Simulation summary

CdZn2STe2 (P3m1) by r2SCAN -> cell length a 4.276 Å, length of lattice vector c 10.40 Å
Rb2CaH4 (I4/mmm) by HSE06 -> cell length a 4.497 Å, length of lattice vector c 14.80 Å, crystallographic density Dx 2.385 g/cm3, ⟨dNN⟩ 2.453 Å, average distance from Rb to its 9 nearest neighbors 3.132 Å [expt.: a = 4.498, c = 14.829 Å (293 K, neutron powder diffraction)]
Rh6BSn4 (P6_3/mmc) by r2SCAN -> cell length a 5.614 Å, length of lattice vector c 13.75 Å [expt.: a = 5.6, c = 13.675 Å (diffraction)]
LaNiBi (P6_3/mmc), substitutional Sb on the Bi site (Sb_Bi), 1-in-12 replacement by r2SCAN -> cell length a 4.503 Å, length of lattice vector c 17.06 Å, average nearest-neighbor distance at the 3-coordinate dopant site 2.525 Å, atomic volume change ΔΩ/Ω0 -0.395 %
HfZr3Sb2As2 (P3m1) by r2SCAN -> cell length a 3.928 Å, length of lattice vector c 13.30 Å
delafossite AgAlO2 (R-3m), W substituting for Al, 1 in 7 by r2SCAN -> cell length a 2.882 Å, length of lattice vector c 19.59 Å, average nearest-neighbor distance at the 6-coordinate dopant site 1.954 Å, atomic volume change ΔΩ/Ω0 6.799 %
zinc-blende aluminum antimonide, substitutional Se on the Al site (Se_Al), 1-in-27 replacement by r2SCAN -> cell length a 6.192 Å, average nearest-neighbor distance at the 4-coordinate dopant site 2.852 Å, atomic volume change ΔΩ/Ω0 0.666 %
BaBi2Al2O7 (R32), substitutional As on the Bi site (As_Bi), 1-in-8 replacement by HSE06 -> cell length a 5.492 Å, length of lattice vector c 24.28 Å, average nearest-neighbor distance at the 3-coordinate dopant site 1.770 Å, atomic volume change ΔΩ/Ω0 -1.144 %
Ga2Al5P4As3 (R3m) by r2SCAN -> cell length a 3.931 Å, length of lattice vector c 67.38 Å
cubic SrTiO3 (Pm-3m), In substituting for Sr, 1 in 8 by r2SCAN -> cell length a 3.905 Å, average nearest-neighbor distance at the 12-coordinate dopant site 2.768 Å, atomic volume change ΔΩ/Ω0 -0.145 %
Cd2Zn3S2Se3 (Imm2), Ga substituting for Zn (next to 2 S and 2 Se), 1 in 9 by r2SCAN -> cell length a 4.080 Å, b 4.054 Å, length of lattice vector c 29.00 Å, average nearest-neighbor distance at the 4-coordinate dopant site 2.517 Å, atomic volume change ΔΩ/Ω0 1.405 %
Cs2PtF6 (cesium hexafluoroplatinate(IV)) (Fm-3m), substitutional Cu on the Pt site (Cu_Pt), 1-in-4 replacement by r2SCAN -> cell length a 8.988 Å, average nearest-neighbor distance at the 6-coordinate dopant site 1.875 Å, atomic volume change ΔΩ/Ω0 -0.730 %
Ba2PdZn4Ge3 (C222) by r2SCAN -> cell length a 6.326 Å, b 6.382 Å, length of lattice vector c 10.54 Å
A15 Mo3Ge, substitutional Co on the Ge site (Co_Ge), 12.5% Co-doped by PBEsol -> cell length a 4.898 Å, average nearest-neighbor distance at the 12-coordinate dopant site 2.706 Å, atomic volume change ΔΩ/Ω0 -0.611 %
BaIn2Te4 (P4/nbm) by HSE06 -> cell length a 8.663 Å, length of lattice vector c 7.174 Å, crystallographic density Dx 5.412 g/cm3, ⟨dNN⟩ 2.928 Å, minimum distance between any two atoms 2.805 Å
Ga4AlSb5 (I-4) by PBEsol -> cell length a 9.677 Å, length of lattice vector c 6.120 Å, crystallographic density Dx 5.301 g/cm3, ⟨dNN⟩ 2.648 Å, minimum distance between any two atoms 2.646 Å
wurtzite aluminum nitride (P6_3mc), substitutional Ni on the Al site (Ni_Al), 1-in-36 replacement by HSE06 -> cell length a 3.107 Å, length of lattice vector c 4.973 Å, average nearest-neighbor distance at the 4-coordinate dopant site 1.932 Å, atomic volume change ΔΩ/Ω0 0.181 %
antifluorite lithium oxide, substitutional Zr on the Li site (Zr_Li), 1-in-32 replacement by PBEsol -> cell length a 4.710 Å, average nearest-neighbor distance at the 4-coordinate dopant site 2.087 Å, atomic volume change ΔΩ/Ω0 8.661 %
NaScS2 (R-3m), Se substituting for S, 1 in 14 by r2SCAN -> cell length a 3.772 Å, length of lattice vector c 19.77 Å, average nearest-neighbor distance at the 6-coordinate dopant site 2.787 Å, atomic volume change ΔΩ/Ω0 1.018 %
TiRuIrAl, (110)-oriented slab, thickness ≈ 11 Å by PBEsol -> cell length a 4.268 Å, b 6.037 Å, ⟨dNN⟩ 2.557 Å, height difference Δz between the highest and lowest atoms 8.785 Å
Au3Ag2In3 (C2/m), Pb substituting for In (next to 4 Ag and 6 Au), 1 in 9 by r2SCAN -> cell length a 9.355 Å, b 3.713 Å, length of lattice vector c 9.473 Å, average nearest-neighbor distance at the 10-coordinate dopant site 3.062 Å, atomic volume change ΔΩ/Ω0 1.717 %
GaAl5As3Sb3 (Pmm2), substitutional P on the Sb site (P_Sb) (site 3 of 3), 1-in-6 replacement by r2SCAN -> cell length a 4.148 Å, b 4.152 Å, length of lattice vector c 17.54 Å, average nearest-neighbor distance at the 4-coordinate dopant site 2.405 Å, atomic volume change ΔΩ/Ω0 -3.003 %
VCl2I (Amm2) by r2SCAN+D3(BJ) -> cell length a 6.081 Å, b 11.94 Å, length of lattice vector c 6.391 Å
Ba2HgS3 (Pnma) by r2SCAN -> cell length a 8.980 Å, b 4.374 Å, length of lattice vector c 17.40 Å